Calculated properties

ScKS₂ (R-3m, rhombohedral)
functional: WC
average volume per atom: 22.4 Å³/atom
measured: volume 22.76 Å³/atom (292 K, diffraction)

Hg₃ZnTe₄ (Amm2, orthorhombic)
functional: revPBE0
average volume per atom: 34.1 Å³/atom

ZnCd₂MgO₄ (P3m1, trigonal)
functional: PBEsol
average volume per atom: 13.9 Å³/atom

CuYSi (Cmcm, orthorhombic)
functional: PET-OMat-S (machine-learned potential)
average volume per atom: 18.5 Å³/atom
measured: CuYSi (P63/mmc): volume 18.49 Å³/atom (diffraction)

Hf2WGa3 (R-3m)
functional: LDA
average volume per atom: 16.4 Å³/atom

Al₂BaGe₂ (I4/mmm, tetragonal)
functional: r²SCAN
remark: doubtful: it relaxed to a cell whose proportions differ from the given one's by over 8%
average volume per atom: 24.0 Å³/atom
measured: volume 23.56 Å³/atom (diffraction)

Sn₃Cd₅Se₈ (R-3m, rhombohedral), (0001) biaxial strain, ε = +3%
functional: r²SCAN
average volume per atom: 25.3 Å³/atom

Ni2PdZn3 (P4/mmm)
functional: r²SCAN
average volume per atom: 12.4 Å³/atom

NiAs-type CuSn, (0001) biaxial strain, ε = -1%
functional: PET-MAD-S 1.6 (machine-learned potential)
average volume per atom: 18.4 Å³/atom
measured: unstrained CuSn (P63/mmc): volume 19.33 Å³/atom (diffraction)

GaZnY (P6₃mc, hexagonal), at 8 GPa
functional: MS-B86bl
average volume per atom: 18.4 Å³/atom

AlCuRh₂ (Fm-3m, cubic)
functional: rMS-RPBEl
average volume per atom: 13.0 Å³/atom

Sr2CdO3 (P-3m1)
functional: SevenNet-0 (machine-learned potential)
average volume per atom: 16.2 Å³/atom

MoNb₂CN₂ (Amm2, orthorhombic)
functional: PBEsol
average volume per atom: 10.6 Å³/atom

AuRbC₂ (P4₂/mmc, tetragonal)
functional: MS2
average volume per atom: 27.2 Å³/atom

Fe₅Mo (C2/m, monoclinic)
functional: PBEsol
average volume per atom: 11.6 Å³/atom

VCu₃S₂Te₂ (Cmm2, orthorhombic)
functional: r²SCAN
average volume per atom: 22.5 Å³/atom

Rb₆H₄IBr (C2/m, monoclinic)
functional: PET-OMat-S (machine-learned potential)
average volume per atom: 34.5 Å³/atom

BiZnP (I2₁2₁2₁, orthorhombic)
functional: r²SCAN+SOC
average volume per atom: 23.8 Å³/atom

rock-salt CaO (Fm-3m), at 8 GPa
functional: LDA
average volume per atom: 12.3 Å³/atom
measured: CaO (Fm-3m) at ambient pressure: volume 13.92 Å³/atom (300 K, diffraction)

Bi₂CaO₄ (C2/m, monoclinic)
functional: PBEsol
average volume per atom: 17.1 Å³/atom

Ba₃SSe₂ (C2/c, monoclinic)
functional: PET-OMAD-S (machine-learned potential)
average volume per atom: 34.2 Å³/atom

CdSbO₂I (P2₁/m, monoclinic)
functional: r²SCAN
average volume per atom: 21.1 Å³/atom

NbCo (P4/mmm, tetragonal)
functional: r²SCAN
average volume per atom: 13.8 Å³/atom

MgTl2SiS4 (I-42m)
functional: PET-OMat-S (machine-learned potential)
average volume per atom: 24.9 Å³/atom